DFT results

With PET-MAD-S 1.6+D3(BJ) (machine-learned potential), we obtain for alpha-Si3N4 a volume of 10.3 Å³ per atom. When it is measured, the volume is 10.49 Å³/atom (diffraction).

With PBEsol, we obtain for zinc-blende AlP in No. 216 a volume of 20.4 Å³ per atom.

With rev-vdW-DF2, we obtain for AgGaSSe in R3m a volume of 20.7 Å³ per atom.

With PBE, we obtain for Sc2AlN3 in No. 71 a volume of 10.6 Å³ per atom.

With PBE, we obtain for WCu in P4/mmm a volume of 14.0 Å³ per atom.

With PET-MAD-S 1.6 (machine-learned potential), we obtain for C16 Zr2Rh a volume of 19.9 Å³ per atom.

With SevenNet-0 (machine-learned potential), we obtain for BaHfFe2Si2 in No. 99 a volume of 20.1 Å³ per atom.

Calculations on Mg4MnO5 in No. 139 ((001)-plane biaxial strain: +1%) with PBEsol yield a volume of 9.7 Å³ per atom.

Calculations on B4NP3 in No. 160 with PET-MAD-S 1.6 (machine-learned potential) yield a volume of 10.3 Å³ per atom.

Calculations on TiMoS2Se2 in P3m1 with GFN1-xTB (tight binding) (remark: doubtful: it relaxed to a cell whose proportions differ from the given one's by over 8%) yield a volume of 18.6 Å³ per atom.

Calculations on PdNi3Al4 in P4/mmm with PBEsol yield a volume of 12.3 Å³ per atom.

With LAK, we obtain for HfN in No. 194 (at 10 GPa) a volume of 11.4 Å³ per atom. In the lab, HfN (Fm-3m) at ambient pressure shows a volume of 11.53 Å³/atom (diffraction).

With r2SCAN, we obtain for PbSi4C5 in No. 160 a volume of 11.7 Å³ per atom.

With GFN1-xTB (tight binding), we obtain for Co2Ni3Si10 in No. 139 a volume of 14.3 Å³ per atom.

Calculations on HfTiWSi6 in No. 3 with LAK yield a volume of 14.6 Å³ per atom.

Calculations on rhombohedral LaAlO3 (uniaxially strained by +0.8% along [1-100]) with MACE-MPA-0 (machine-learned potential) yield a volume of 11.2 Å³ per atom. In experiments on unstrained LaAlO3 (R-3c), the volume is 11.05 Å³/atom (diffraction).

With PET-MAD-S 1.6+D3(BJ) (machine-learned potential), we obtain for Be3CS in P3m1 (remark: doubtful: it relaxed to a cell whose proportions differ from the given one's by over 8%) a volume of 11.3 Å³ per atom.

With SevenNet-0 (machine-learned potential), we obtain for CdSnSi2O7 in No. 5 a volume of 12.4 Å³ per atom.

With r2SCAN, we obtain for NbVMoO8 in No. 8 a volume of 13.4 Å³ per atom.

With PBEsol+D3(BJ), we obtain for cubic perovskite CsCdF3 a volume of 17.5 Å³ per atom.

Calculations on hessite (Ag2Te) with SevenNet-0 (machine-learned potential) yield a volume of 23.5 Å³ per atom. When it is measured, the volume is 22.61 Å³/atom (diffraction).

Calculations on Nb2CO in P-6m2 (at 15 GPa) with PBE yield a volume of 10.8 Å³ per atom.

Calculations on BePr3PSe4 in No. 215 (at 1 GPa) with MACE-MPA-0 (machine-learned potential) yield a volume of 27.6 Å³ per atom.

With rigid-ion Morse (force field), we obtain for TiSi3O8 in No. 5 a volume of 15.2 Å³ per atom.